Simulation summary

NiPS [P2₁/c] was studied in r2SCAN meta-GGA, where its mean atomic volume equals 14.6 Å³/atom. In experiments on NiPS (P213), the volume is 14.16 Å³/atom (diffraction).

Within r2SCAN meta-GGA, Ta2Ni3B2 [Cmmm] is found to have a mean atomic volume of 11.0 Å³/atom.

Within r2SCAN+rVV10, AgInSnSe₃ [Cmcm] is found to have a mean atomic volume of 24.8 Å³/atom.

Within r2SCAN meta-GGA, MgMnRh₂C [P4/mmm] is found to have a mean atomic volume of 13.1 Å³/atom.